Computed values

## rhombohedral Pt4Na7Sb (No. 160), on the lattice of Pt4Bi7Sb
PBEsol results
density of electronic states g(E) within roughly 0.4 eV on either side of the Fermi level: 0.317 states/eV per atom

## trigonal PbTiCSn (No. 156), at 4 GPa
rev-vdW-DF2 results
density of electronic states g(E) within roughly 0.4 eV on either side of the Fermi level: 0.581 states/eV per atom

## CuAu-I-type PtMn
optB86b-vdW results
remark: doubtful: the run may have ended in a false, metastable or unconverged electronic or spin state
density of electronic states g(E) within roughly 0.4 eV on either side of the Fermi level: 0.611 states/eV per atom
maximum local spin moment: 3.484 μ_B
measured: ordered moment = 4.3 μB (for Mn, at room temperature)

## trigonal Ti2W2AlC3 (No. 156), -1% uniaxial strain along [0001]
r2SCAN results
density of electronic states g(E) within roughly 0.4 eV on either side of the Fermi level: 0.276 states/eV per atom
strain-induced change in total energy: 1.297 meV per atom
uniaxial stress (+ tensile, − compressive): -3.314 GPa

## monoclinic HfWO4 (No. 7), +2.25% shear strain between [001] and [010]
r2SCAN results
remark: doubtful: the average over energy may be far from the value at the Fermi level itself, and can even change the other way
density of electronic states g(E) within roughly 0.4 eV on either side of the Fermi level: 0.330 states/eV per atom

## monoclinic Hf2VN3 (No. 10), +2.4% biaxial strain in the (001) plane
PBEsol results
density of electronic states g(E) within roughly 0.4 eV on either side of the Fermi level: 0.433 states/eV per atom
spin polarisation near the Fermi level: 22.43 %
maximum local spin moment: 1.366 μ_B
strain-induced change in total energy: 16.80 meV per atom
mean in-plane normal stress in the tension-positive convention: 10.88 GPa

## Fe2Ta4S5Se5 (Cm), no spin
LDA results
density of electronic states g(E) within roughly 0.4 eV on either side of the Fermi level: 0.419 states/eV per atom

## orthorhombic InCuO (No. 67)
PBEsol results
density of electronic states g(E) within roughly 0.4 eV on either side of the Fermi level: 0.165 states/eV per atom

## MnPd2Sb (P4/mmm), no spin
PW91 results
remark: doubtful
density of electronic states g(E) within roughly 0.4 eV on either side of the Fermi level: 1.479 states/eV per atom

## cubic PtBi2 (No. 205), on the lattice of PtSb2
PBE results
density of electronic states g(E) within roughly 0.4 eV on either side of the Fermi level: 0.297 states/eV per atom

## monoclinic Ti4CrMoN6 (No. 12), +2.4% uniaxial strain along [100]
PBEsol results
density of electronic states g(E) within roughly 0.4 eV on either side of the Fermi level: 0.462 states/eV per atom
spin polarisation near the Fermi level: 6.12 %
maximum local spin moment: 1.841 μ_B
strain-induced change in total energy: 6.136 meV per atom
uniaxial stress (+ tensile, − compressive): 8.672 GPa

## monoclinic ZrMoSi4 (No. 3), -1.6% uniaxial strain along [001]
LDA results
density of electronic states g(E) within roughly 0.4 eV on either side of the Fermi level: 0.302 states/eV per atom
strain-induced change in total energy: 3.380 meV per atom
uniaxial stress (+ tensile, − compressive): -4.714 GPa

## tetragonal Cu15Al4 (No. 123), -3% biaxial strain in the (001) plane, other dimensions held
PBE results
density of electronic states g(E) within roughly 0.4 eV on either side of the Fermi level: 0.305 states/eV per atom
strain-induced change in total energy: 21.97 meV per atom
mean in-plane normal stress in the tension-positive convention: -9.916 GPa

## orthorhombic ZnBi (No. 61), +4.5% biaxial strain in the (001) plane, other dimensions held
r2SCAN results
density of electronic states g(E) within roughly 0.4 eV on either side of the Fermi level: 0.127 states/eV per atom

## CrTiVN3 (P-3m1), on the lattice of CrTiNbN3
LDA results
density of electronic states g(E) within roughly 0.4 eV on either side of the Fermi level: 0.711 states/eV per atom
spin polarisation near the Fermi level: 7.73 %
maximum local spin moment: 1.935 μ_B

## Ta4C3Si (P63/mmc)
r2SCAN results
density of electronic states g(E) within roughly 0.4 eV on either side of the Fermi level: 0.346 states/eV per atom
G_Hill: 152.2 GPa
Young's modulus (Voigt–Reuss–Hill average): 386.8 GPa
elastic tensor component C11: 433.2 GPa
elastic tensor component C12: 196.6 GPa
elastic tensor component C13: 212.2 GPa

## PbSi5C2Ge4 (Pm), on the lattice of SnSi5C2Ge4
GFN1-xTB (tight binding) results
density of electronic states g(E) within roughly 0.4 eV on either side of the Fermi level: 0.280 states/eV per atom

## Mo2C (Pbcn)
r²SCAN+SOC results
density of electronic states g(E) within roughly 0.4 eV on either side of the Fermi level: 0.545 states/eV per atom

## Ti3NbO8 (P2/m)
LDA results
remark: doubtful
density of electronic states g(E) within roughly 0.4 eV on either side of the Fermi level: 0.331 states/eV per atom

## orthorhombic Y2Ni8GaAl (No. 65), +1% biaxial strain in the (010) plane, other dimensions held
LDA results
density of electronic states g(E) within roughly 0.4 eV on either side of the Fermi level: 0.671 states/eV per atom

## monoclinic Ag3Cu3Sn2 (No. 6), +0.8% uniaxial strain along [001]
PBEsol results
density of electronic states g(E) within roughly 0.4 eV on either side of the Fermi level: 0.262 states/eV per atom
strain-induced change in total energy: 0.228 meV per atom
uniaxial stress (+ tensile, − compressive): 0.585 GPa

## W3TaS4Se4 (P3m1), +1.6% biaxial strain in the (0001) plane, other dimensions held
LDA results
density of electronic states g(E) within roughly 0.4 eV on either side of the Fermi level: 0.188 states/eV per atom

## m-Ni4B3, +2% biaxial strain in the (001) plane
PBE results
density of electronic states g(E) within roughly 0.4 eV on either side of the Fermi level: 0.435 states/eV per atom
strain-induced change in total energy: 8.712 meV per atom
mean in-plane normal stress in the tension-positive convention: 7.555 GPa

## rhombohedral Na4VSiF12 (No. 166)
PBEsol results
remark: doubtful
density of electronic states g(E) within roughly 0.4 eV on either side of the Fermi level: 0.210 states/eV per atom
spin polarisation near the Fermi level: 99.87 %